{"formula": "IPW", "sg": "#187", "xc": "PBE+D3(BJ)", "mean atomic volume [A^3/atom]": 19.7}
{"formula": "MgMnGe", "sg": "P4/nmm", "case": "-2.25% uniaxial strain along [001]", "xc": "PBE", "mean atomic volume [A^3/atom]": 16.2, "experimental value": "unstrained MgMnGe (P4/nmm): volume = 17.14 Å³/atom (diffraction)"}
{"formula": "bcc molybdenum", "case": "external pressure of 8 GPa", "xc": "r2SCAN", "mean atomic volume [A^3/atom]": 15.2, "experimental value": "Mo (Im-3m) at ambient pressure: volume = 15.59 Å³/atom (diffraction)"}
{"formula": "GeMg2O8Sn2", "sg": "#12", "xc": "PBEsol", "mean atomic volume [A^3/atom]": 12.5}
{"formula": "HfSi2Ti2", "sg": "#139", "xc": "SevenNet-0 (machine-learned potential)", "mean atomic volume [A^3/atom]": 16.6}
{"formula": "Co3O4", "sg": "Fd-3m", "xc": "RPBE", "remark": "doubtful", "mean atomic volume [A^3/atom]": 9.6, "experimental value": "volume = 9.43 Å³/atom (296 K, diffraction)"}
{"formula": "Ag2CuSn", "sg": "#11", "case": "biaxially strained by +2.4% in the (001) plane", "xc": "PET-OMat-S (machine-learned potential)", "mean atomic volume [A^3/atom]": 18.0}
{"formula": "Ba2O6ScTa", "sg": "#123", "case": "P4/mmm-type order, 33% pairs of dissimilar atoms", "xc": "PW91", "mean atomic volume [A^3/atom]": 14.3}
{"formula": "Al2As3In2P", "sg": "#160", "xc": "LDA", "mean atomic volume [A^3/atom]": 24.2}
{"formula": "GaAlAs2", "sg": "P3m1", "xc": "r2SCAN", "mean atomic volume [A^3/atom]": 22.8}
{"formula": "In2IrLi", "sg": "#225", "xc": "PET-MAD-S 1.6 (machine-learned potential)", "mean atomic volume [A^3/atom]": 17.0, "experimental value": "volume = 16.88 Å³/atom (diffraction)"}
{"formula": "ordered Sn0.5Ge0.25Si0.25", "sg": "#160", "case": "uniaxial [11-20] strain of -1.2%", "xc": "PET-MAD-S 1.6 (machine-learned potential)", "mean atomic volume [A^3/atom]": 28.0}
{"formula": "MgO", "sg": "Fm-3m", "case": "+1.5% biaxial strain in the (111) plane", "xc": "PET-OMat-S+D3(BJ) (machine-learned potential)", "mean atomic volume [A^3/atom]": 9.6, "experimental value": "unstrained MgO (Fm-3m): volume = 9.34 Å³/atom (296 K, diffraction)"}
{"formula": "ordered Ge1.5Si1.5N4", "sg": "#166", "case": "uniaxial [1-100] strain of +1.2%", "xc": "PBEsol", "mean atomic volume [A^3/atom]": 9.2}
{"formula": "ordered SnS0.5Se0.5", "sg": "#166", "case": "biaxially strained by -2% in the (10-10) plane", "xc": "PET-OMAD-S (machine-learned potential)", "mean atomic volume [A^3/atom]": 24.5}
{"formula": "AsCl6Cs2Cu", "sg": "#225", "xc": "PBEsol", "mean atomic volume [A^3/atom]": 25.7}
{"formula": "bismuth phosphide (BiP)", "sg": "#187", "xc": "PBE+D3(BJ)", "mean atomic volume [A^3/atom]": 24.1}
{"formula": "Al4Co", "sg": "#87", "case": "uniaxial [001] strain of +1.6%", "xc": "PBEsol", "mean atomic volume [A^3/atom]": 14.0}
{"formula": "SnSi6C3", "sg": "Cm", "case": "at 9 GPa", "xc": "GFN1-xTB (tight binding)", "mean atomic volume [A^3/atom]": 13.5}
{"formula": "wurtzite gallium(III) arsenide", "case": "biaxially strained by +2% in the (10-10) plane", "xc": "PBEsol+D3", "mean atomic volume [A^3/atom]": 23.5, "experimental value": "unstrained GaAs (F-43m): volume = 22.59 Å³/atom (diffraction)"}
{"formula": "D022 HfAl3", "sg": "I4/mmm", "xc": "r2SCAN+rVV10", "mean atomic volume [A^3/atom]": 16.9}
{"formula": "C7Sn", "sg": "#215", "xc": "PBE", "mean atomic volume [A^3/atom]": 8.1}
{"formula": "ordered In0.5Al0.5N", "sg": "#33", "case": "uniaxial [010] strain of +2%", "xc": "r2SCAN", "mean atomic volume [A^3/atom]": 12.8}
{"formula": "ordered Si0.125Ge0.875", "sg": "#8", "case": "external pressure of 4 GPa", "xc": "GFN1-xTB (tight binding)", "mean atomic volume [A^3/atom]": 22.9}